Computed values

Q: What does GFN1-xTB (tight binding) give for ordered Sn0.125Si0.875C (No. 160)?
A: The calculated Eg^dir is 2.455 eV.

Q: What does optB88-vdW give for HfTaNbN3 (hafnium tantalum niobium nitride) (No. 44) (remark: doubtful: it includes the strain energy of another functional's geometry)?
A: The formation energy is -1.52 eV/atom.

Q: What does r2SCAN give for NbCrCN (P3m1)?
A: The volume is 9.9 Å³/atom.

Task: estimate the PBEsol result for LaLuAl2O6 (lanthanum lutetium aluminum oxide) (No. 155).
Answer: min. optical phonon freq. at Γ (imag. as negative) -124.4 cm^-1

Task: estimate the PBEsol result for GeSi2O6 (No. 21) (uniaxial strain ∥ [100]: -1%).
Answer: strain energy per atom 0.533 meV per atom and uniaxial stress σ (positive in tension) -1.160 GPa

Q: What does rev-vdW-DF2 give for Cr2PBr2I (Pmm2) (+1.5% shear strain between [100] and [001])?
A: The near-Fermi-level density of states (DOS, window half-width ≈ 0.2 eV) is 0.317 states/eV per atom, the electron spin polarization in an energy window around EF is 99.93 %, the maximum local spin moment is 3.211 μ_B, the strain energy per atom is 0.152 meV per atom and the σ_shear is 0.129 GPa.

Task: estimate the PBEsol result for the Co-Cu compound Co4Cu (No. 8).
Answer: d_min(Cu–first shell) 2.457 angstrom and distance from Cu to its farthest first-shell neighbor 2.488 angstrom

Task: estimate the SevenNet-0 (machine-learned potential) result for PdCoSi2 (palladium cobalt silicide) (No. 99) (remark: doubtful: it relaxed to a cell whose proportions differ from the given one's by over 8%).
Answer: volume 12.9 Å³/atom

Task: estimate the PBE+D3(BJ) result for NbWS2Se2 (No. 187).
Answer: lattice constant a 3.272 angstrom, c 12.39 angstrom, density 7.206 g/cm^3, average nearest-neighbour interatomic distance 2.500 angstrom, d_min(W–first shell) 2.434 angstrom and distance from W to its farthest first-shell neighbor 2.434 angstrom

Task: estimate the PBEsol result for ordered Ta0.5Nb0.5W (No. 10) (uniaxial strain ∥ [100]: -1%).
Answer: distance from Ta to its farthest first-shell neighbor 2.783 angstrom and average lateral strain 0.374 %

Task: estimate the PBEsol result for Co4GeSi3 (P21).
Answer: volume 11.0 Å³/atom

Task: estimate the PET-OMat-S (machine-learned potential) result for Hf2RuNb2N5 (R3m).
Answer: volume 11.0 Å³/atom

Q: What does MACE-MPA-0 (machine-learned potential) give for YGaInN3 (yttrium gallium indium nitride) (No. 156)?
A: The elastic stiffness constant C11 is 234.6 GPa, the elastic stiffness constant C12 is 127.5 GPa, the elastic stiffness constant C13 is 83.04 GPa, the elastic stiffness constant C33 is 271.4 GPa and the elastic stiffness constant C44 is -45.21 GPa.

Q: What does PBEsol give for ScPb2TaS6 (scandium lead tantalum sulfide) (No. 225)?
A: The formation energy is -0.81 eV/atom.

Q: What does PBEsol give for fcc Ni?
A: The near-Fermi-level density of states (DOS, window half-width ≈ 0.2 eV) is 1.665 states/eV per atom, the average vF is 2.885 10⁵ m/s, the electron spin polarization in an energy window around EF is -79.33 % and the maximum local spin moment is 0.601 μ_B.
When Ni (Fm-3m) is measured, the ordered moment is 0.62 μB (for Ni, neutron scattering).

Task: estimate the PBEsol result for VSi (vanadium silicide) (No. 38).
Answer: near-Fermi-level density of states (DOS, window half-width ≈ 0.2 eV) 0.550 states/eV per atom and average vF 4.451 10⁵ m/s

Q: What does LDA give for Pb2TaTiO6 (lead tantalum titanium oxide) (No. 225)?
A: The density of states at the Fermi level is 0.269 states/eV per atom.

Q: What does PBEsol give for SnGeSi2O8 (No. 71) (P = 12 GPa)?
A: The lattice constant a is 5.696 angstrom, the lattice parameter b is 6.055 angstrom, the c is 6.196 angstrom, the density is 5.835 g/cm^3, the average nearest-neighbour interatomic distance is 1.800 angstrom and the d_min(O–first shell) is 1.750 angstrom.

Task: estimate the PBE result for CdCuGe2O6 (No. 146).
Answer: density 6.270 g/cm^3, average nearest-neighbour interatomic distance 1.955 angstrom, lattice constant a 5.121 angstrom, c 14.60 angstrom and average distance from the Cu site to its 3 nearest neighbors 2.062 angstrom

Task: estimate the PBEsol result for VNbO4 (P-4m2) (at 4 GPa).
Answer: lattice constant a 3.404 angstrom, c 4.976 angstrom, density 5.987 g/cm^3, average nearest-neighbour interatomic distance 1.961 angstrom and average distance from the V site to its 4 nearest neighbors 1.968 angstrom

Q: What does PBE give for LaAlO3 (I4/mcm)?
A: The calculated Eg^dir is 3.687 eV.
Experiment gives LaAlO3 (perovskite, R-3c) a band gap of 5.6 eV.

Q: What does PBE0@PBE give for cubic perovskite CsCdF3 (uniaxial strain ∥ [110]: -2%)?
A: The calculated band gap is 6.15 eV.

Q: What does r2SCAN give for the Ag-Cu-Al compound Ag2Cu2Al (No. 160) (ε_biax = +0.8% in the (0001) plane)?
A: The near-Fermi-level density of states (DOS, window half-width ≈ 0.2 eV) is 0.284 states/eV per atom.

Q: What does PBEsol give for cubic spinel CdIn2O4 ((001) in-plane biaxial strain of +1.5%, no out-of-plane cell relaxation)?
A: The average nearest-neighbour interatomic distance is 2.196 angstrom, the d_min(Cd–first shell) is 2.223 angstrom and the distance from Cd to its farthest first-shell neighbor is 2.223 angstrom.

Q: What does HSE06@PBE give for Li6AsO5Cl (No. 216)?
A: The calculated band gap is 5.66 eV.

Q: What does LDA give for an ultrathin sheet of HfZrSnSe6 (hafnium zirconium tin selenide)?
A: The ionization energy is 6.04 eV.

Task: estimate the PBE result for the Fe-Co-Pd compound Fe4Co3Pd (No. 65).
Answer: formation energy -0.01 eV/atom

Q: What does PBE+U give for Ba4GdAs2P2 (Cmce)?
A: The calculated Eg sampled on the k-grid (possibly larger than the full-zone gap, set to 0 when less than 0.1 eV) is 0.00 eV.

Task: estimate the PBE+U result for GdHf2SiC (No. 63).
Answer: lattice constant a 3.677 angstrom, lattice parameter b 13.04 angstrom and c 8.168 angstrom

Task: estimate the WC result for MgSi2 (magnesium silicide) (No. 164).
Answer: formation energy 0.04 eV/atom

Task: estimate the PET-OMat-S+D3(BJ) (machine-learned potential) result for CsRbPb2Br6 (cesium rubidium lead bromide) (No. 123) (remark: without LO-TO splitting).
Answer: highest phonon wavenumber at q = 0 (without LO–TO splitting) 160 cm^-1

Task: estimate the PET-MAD-S 1.6 (machine-learned potential) result for ordered Hf0.2Zr0.8N (No. 166) (uniaxial strain ∥ [0001]: +1.5%).
Answer: volume 12.1 Å³/atom